Calculated properties

γ-tellurium dioxide (010) [P2_12_12_1], t_film = 10.2 Å by r2SCAN meta-GGA → electron affinity 2.8 eV
silicon (001) [Ia-3], 10.0 Å slab, dangling bonds saturated with H by rev-vdW-DF2 → electron affinity 3.8 eV
MgHgZnTe3 [Imm2], (100) surface, 8.9 Å film by DFT (PBEsol) → electron affinity 3.9 eV
MgZn2Te3 [Imm2], (100) surface, 10.9 Å film by DFT-LDA → electron affinity 3.7 eV
zinc-blende cadmium sulfide (110) [F-43m], t_film = 4.2 Å by vdW-DF-cx → electron affinity 4.1 eV; vs expt.: CdS (P63mc): electron affinity = 4.5 eV (approximate value)
MnBi2Te4 [R-3m], 2D form, N = 2 layers by vdW-DF-C09 → electron affinity 4.1 eV
2H-WS2 [P63/mmc], sheet, 1 layer by DFT-LDA → electron affinity 4.1 eV; vs expt.: WS2 (R3m): electron affinity = 3.62 eV (film, 1 layer, inverse photoemission with UPS)
HZO (100) [Pmmn], t_film = 3.6 Å by DFT (PBEsol) → electron affinity 2.5 eV